First-principles data

Calculations on Sr3Ca2V3O13 in P2_1/m, No. 11 with r2SCAN+U yield an atomic volume of 15 Å3/atom.

Calculations on CsYZnTe3 in Cmcm, No. 63 with HSE06+D3 yield an atomic volume of 34 Å3/atom. In experiments on it, the volume is 35.46 Å³/atom (153 K, diffraction).

Calculations on V2W7N10 in P4/mbm, No. 127 with r2SCAN meta-GGA yield an atomic volume of 11 Å3/atom.

With r2SCAN+rVV10, we obtain for Ag8Be4Sn2TaMoTe16 in P1, No. 1 an atomic volume of 29 Å3/atom.

With HSE06 hybrid DFT, we obtain for tetragonal scheelite BiVO4 in I4_1/a, No. 88 an atomic volume of 13 Å3/atom. In the lab, BiVO4 (Pbcn) shows a volume of 13.51 Å³/atom (diffraction).

With r2SCAN meta-GGA, we obtain for ScNi4Ge in Cmmm an atomic volume of 13 Å3/atom.

With r2SCAN meta-GGA, we obtain for CrGa4 in Im-3m, No. 229 an atomic volume of 18 Å3/atom.

With r2SCAN meta-GGA, we obtain for double perovskite Sr2CoNbO6 in Fm-3m, No. 225 an atomic volume of 12 Å3/atom.

With r2SCAN meta-GGA, we obtain for BaAl2O(BO3)2 in P2_1/m, No. 11 an atomic volume of 13 Å3/atom.

With r2SCAN meta-GGA, we obtain for GaZr3Sn3NbTe4 in C2, No. 5 an atomic volume of 23 Å3/atom.

With r2SCAN meta-GGA, we obtain for LiBiO3 in Pnna, No. 52 an atomic volume of 12 Å3/atom.

With r2SCAN+rVV10, we obtain for Bi2O5 in C2/c an atomic volume of 13 Å3/atom.

With r2SCAN+U, we obtain for LaScO3 in R-3c, No. 167 an atomic volume of 13 Å3/atom. In the lab, LaScO3 (Pnma) shows a volume of 13.31 Å³/atom (diffraction).

With r2SCAN+rVV10, we obtain for ordered SnTe0.25Se1.75 in R3m, No. 160 an atomic volume of 27 Å3/atom.

With r2SCAN+rVV10, we obtain for ZnReSbO7 in P-3 an atomic volume of 13 Å3/atom.

With vdW-DF3-opt2, we obtain for ordered Zr0.5Ti0.5Se2 in P2/m, No. 10 an atomic volume of 23 Å3/atom. Measurements on it find a volume of 23.13 Å³/atom (diffraction).

With r2SCAN+rVV10, we obtain for LaBiSe in P4/nmm an atomic volume of 29 Å3/atom.

With r2SCAN meta-GGA, we obtain for GeSi2 in Cmcm an atomic volume of 21 Å3/atom.

Calculations on Ni13Pd2Al4Si in P4/m, No. 83 with r2SCAN meta-GGA yield an atomic volume of 11 Å3/atom.

Calculations on Ag2MgSn2Cl8 in C2 with r2SCAN+rVV10 yield an atomic volume of 24 Å3/atom.

Calculations on TlDy2InSe4 in R-3m, No. 166 with r2SCAN+rVV10 yield an atomic volume of 28 Å3/atom.

Calculations on Nb16CuGe4C8Se8 in R3m, No. 160 with r2SCAN meta-GGA yield an atomic volume of 16 Å3/atom.

Calculations on KSn2Ge3 in Cmcm with r2SCAN meta-GGA yield an atomic volume of 28 Å3/atom.

Calculations on In11Ga12Ge2P23 in Pm, No. 6 with r2SCANh yield an atomic volume of 23 Å3/atom.